r2SCAN predicts that BaPdTl (space group Pbcm) has a shear modulus of elasticity of 12 GPa and a Young's modulus of 34 GPa.
PBEsol predicts that RuZn15Sn16Sb32 (space group P-4) has a shear modulus of elasticity of 21 GPa and a Young's modulus of 55 GPa.
r2SCAN gives V₂O₅ (vanadia) (space group Pnma) a shear modulus of elasticity of 30 GPa and a Young's modulus of 71 GPa.
r2SCAN+rVV10 predicts that orthorhombic barium metagermanate has a shear modulus of elasticity of 26 GPa and a Young's modulus of 69 GPa.
r2SCAN+rVV10 predicts that NaSmCoWO6 (space group P21) has a shear modulus of elasticity of 64 GPa and a Young's modulus of 169 GPa.
r2SCAN predicts that ThCoGa (space group P-62m) has a shear modulus of elasticity of 46 GPa and a Young's modulus of 122 GPa.
r2SCAN predicts that AgPSe (space group Pnma) has a shear modulus of elasticity of 14 GPa and a Young's modulus of 37 GPa.
r2SCAN+rVV10 gives Li4Ba3Bi4 (space group Immm) a shear modulus of elasticity of 24 GPa and a Young's modulus of 57 GPa.
r2SCAN+rVV10 predicts that LiSbTe₂ (space group R-3m) has a shear modulus of elasticity of 22 GPa and a Young's modulus of 55 GPa.
r2SCAN gives Sc₅Pd₂Ga₅ (space group Immm) a shear modulus of elasticity of 45 GPa and a Young's modulus of 117 GPa.
r2SCAN+rVV10 gives SrIn₂As₂ (space group P6₃/mmc) a shear modulus of elasticity of 33 GPa and a Young's modulus of 82 GPa.
r2SCAN+U predicts that Ca3MnV4(PO4)8 (space group C2/m) has a shear modulus of elasticity of 57 GPa and a Young's modulus of 139 GPa.
PBEsol predicts that Ta₃Ge₂ (space group P4/mbm) has a shear modulus of elasticity of 95 GPa and a Young's modulus of 247 GPa.
r2SCAN predicts that Mg₇GaV₈O₁₆ (space group P-1) has a shear modulus of elasticity of 102 GPa and a Young's modulus of 256 GPa.
r2SCAN gives CdZn₃O₄ (space group P3m1) a shear modulus of elasticity of 31 GPa and a Young's modulus of 87 GPa.
r2SCAN gives Ag₈Cu₈Hg₈MnGe₇S₃₂ (space group I-4) a shear modulus of elasticity of 19 GPa and a Young's modulus of 53 GPa.
r2SCAN gives VNiB (space group Pnma) a shear modulus of elasticity of 179 GPa and a Young's modulus of 443 GPa.
r2SCAN gives Li₂MnSiS₄ (space group I-4) a shear modulus of elasticity of 19 GPa and a Young's modulus of 50 GPa.
r2SCAN+rVV10 gives GeI₂Cl (space group C2/m) a shear modulus of elasticity of 5 GPa and a Young's modulus of 13 GPa.
r2SCAN+U predicts that Ca₅MnO₆ (space group C2/m) has a shear modulus of elasticity of 76 GPa and a Young's modulus of 189 GPa.
r2SCAN+rVV10 predicts that EuY₂O₄ (space group Fd-3m) has a shear modulus of elasticity of 46 GPa and a Young's modulus of 122 GPa.
r2SCAN+rVV10 gives Sn₂P₂Se₆ (tin hexaselenohypodiphosphate) (space group Pc) a shear modulus of elasticity of 14 GPa and a Young's modulus of 34 GPa.
r2SCAN gives Ti₃Co₂Ga₃ (space group P4/mmm) a shear modulus of elasticity of 62 GPa and a Young's modulus of 162 GPa.
r2SCAN gives SmTiGe (space group P4/nmm) a shear modulus of elasticity of 54 GPa and a Young's modulus of 134 GPa.
PBEsol gives α-zirconium (space group P6₃/mmc) a shear modulus of elasticity of 32 GPa and a Young's modulus of 88 GPa. In experiments on it, the shear modulus is 36.2 GPa (hcp, commercially pure (unalloyed reactor grade and grade 702)) and the Young's modulus is 99 GPa (polycrystal, 325 K, quasistatic, commercial heat-exchanger material).
r2SCAN+rVV10 gives AcGaO3 (space group Pm-3m) a shear modulus of elasticity of 116 GPa and a Young's modulus of 291 GPa.
r2SCAN+rVV10 predicts that X2-lutetium orthosilicate has a shear modulus of elasticity of 69 GPa and a Young's modulus of 169 GPa. In the lab, Lu2SiO5 (C2/c) shows a shear modulus of 71 GPa (polycrystal, 295 K, impulse excitation) and a Young's modulus of 176 GPa (polycrystal, 295 K, impulse excitation).
r2SCAN+U gives CeMn₂Ge₄O₁₂ (space group P4/nbm) a shear modulus of elasticity of 52 GPa and a Young's modulus of 138 GPa.
LDA predicts that YTa3O9 (space group P21/m) has a shear modulus of elasticity of 92 GPa and a Young's modulus of 231 GPa.
r2SCAN predicts that Y₂IrO₆ (space group P321) has a shear modulus of elasticity of 42 GPa and a Young's modulus of 114 GPa.
r2SCAN+rVV10 predicts that Li₃LaAs₂ (space group P-3m1) has a shear modulus of elasticity of 43 GPa and a Young's modulus of 103 GPa.
r2SCAN predicts that CuCd2GaSeS3 (space group Cm) has a shear modulus of elasticity of 23 GPa and a Young's modulus of 63 GPa.